Ba2GeS4 [Pnma] was studied in r2SCAN+rVV10, where its gap slope with pressure equals -11.1 meV/GPa, its calculated gap slope with log volume equals 0.41 eV, its calculated least direct gap slope with log volume equals 0.41 eV and its hydrostatic bulk modulus equals 36.8 GPa.
Within r2SCAN+rVV10, C15H15Hf [P63/m] is found to have a gap slope with pressure of -52.0 meV/GPa, a calculated gap slope with log volume of 0.79 eV, a calculated least direct gap slope with log volume of 0.75 eV and a hydrostatic bulk modulus of 15.2 GPa.
In2Mg3S6 [P3m1] was studied in r2SCAN+rVV10, where its gap slope with pressure equals 40.2 meV/GPa, its calculated gap slope with log volume equals -2.61 eV, its calculated least direct gap slope with log volume equals -3.05 eV and its hydrostatic bulk modulus equals 64.8 GPa.
C18H16Cl2N4O2S2 [P-1] was studied in r2SCAN+rVV10, where its gap slope with pressure equals -77.2 meV/GPa, its calculated gap slope with log volume equals 0.94 eV, its calculated least direct gap slope with log volume equals 0.84 eV and its hydrostatic bulk modulus equals 12.2 GPa.
Within DFT-r2SCAN, Y3ScO6 [Cmc21] is found to have a gap slope with pressure of 2.2 meV/GPa, a calculated gap slope with log volume of -0.33 eV, a calculated least direct gap slope with log volume of -0.33 eV and a hydrostatic bulk modulus of 147 GPa.
Within r2SCAN+U, orthorhombic FeLi3F6 is found to have a gap slope with pressure of -10.9 meV/GPa, a calculated gap slope with log volume of 0.66 eV, a calculated least direct gap slope with log volume of -0.86 eV, a log moment slope with log volume of 0.00 and a hydrostatic bulk modulus of 60.2 GPa.
Within r2SCAN+rVV10, Sn2In2Se5 [C2/m] is found to have a gap slope with pressure of -98.6 meV/GPa, a calculated gap slope with log volume of 2.31 eV, a calculated least direct gap slope with log volume of 2.31 eV and a hydrostatic bulk modulus of 23.4 GPa.
Within r2SCAN+U, TiSc2CoO6 [R3] is found to have a gap slope with pressure of -12.9 meV/GPa, a calculated gap slope with log volume of 2.30 eV, a calculated least direct gap slope with log volume of 2.16 eV, a log moment slope with log volume of 0.03 and a hydrostatic bulk modulus of 178 GPa.
GaFeAg2O4 [P-3m1] was studied in r2SCAN+U, where its gap slope with pressure equals 11.4 meV/GPa, its calculated gap slope with log volume equals -1.70 eV, its calculated least direct gap slope with log volume equals -1.80 eV, its log moment slope with log volume equals 0.06 and its hydrostatic bulk modulus equals 149 GPa.
Within r2SCAN+U, Ga4Cr2O9 [P-3c1] is found to have a gap slope with pressure of 13.5 meV/GPa, a calculated gap slope with log volume of -3.17 eV, a calculated least direct gap slope with log volume of -3.12 eV, a log moment slope with log volume of 0.19 and a hydrostatic bulk modulus of 235 GPa.
Within DFT-r2SCAN, Ca2Sr2P2O [I4/mmm] is found to have a gap slope with pressure of -30.4 meV/GPa, a calculated gap slope with log volume of 1.86 eV, a calculated least direct gap slope with log volume of 1.86 eV and a hydrostatic bulk modulus of 61.2 GPa.
BiLiI4 [P2/m] was studied in r2SCAN+rVV10, where its gap slope with pressure equals -75.5 meV/GPa, its calculated gap slope with log volume equals 1.08 eV, its calculated least direct gap slope with log volume equals -0.60 eV and its hydrostatic bulk modulus equals 14.4 GPa.
Within r2SCAN+U+rVV10, Cs3TiBr6 [C2/c] is found to have a gap slope with pressure of -16.2 meV/GPa, a calculated gap slope with log volume of 0.14 eV, a calculated least direct gap slope with log volume of -0.08 eV, a log moment slope with log volume of 0.03 and a hydrostatic bulk modulus of 8.8 GPa.
Within DFT-r2SCAN, alpha-RuP4 is found to have a gap slope with pressure of -3.4 meV/GPa, a calculated gap slope with log volume of 0.54 eV, a calculated least direct gap slope with log volume of 0.16 eV and a hydrostatic bulk modulus of 157 GPa.
Within r2SCAN+rVV10, bismoclite (BiOCl) is found to have a gap slope with pressure of 27.8 meV/GPa, a calculated gap slope with log volume of -1.43 eV and a hydrostatic bulk modulus of 51.4 GPa. As measured, BiOCl (P4/nmm) has a bulk modulus of 54 GPa (nanostructure, high-pressure X-ray diffraction).
CaBaAsF [P4/nmm] was studied in r2SCAN+rVV10, where its gap slope with pressure equals 6.0 meV/GPa, its calculated gap slope with log volume equals -0.23 eV, its calculated least direct gap slope with log volume equals -0.20 eV and its hydrostatic bulk modulus equals 38.1 GPa.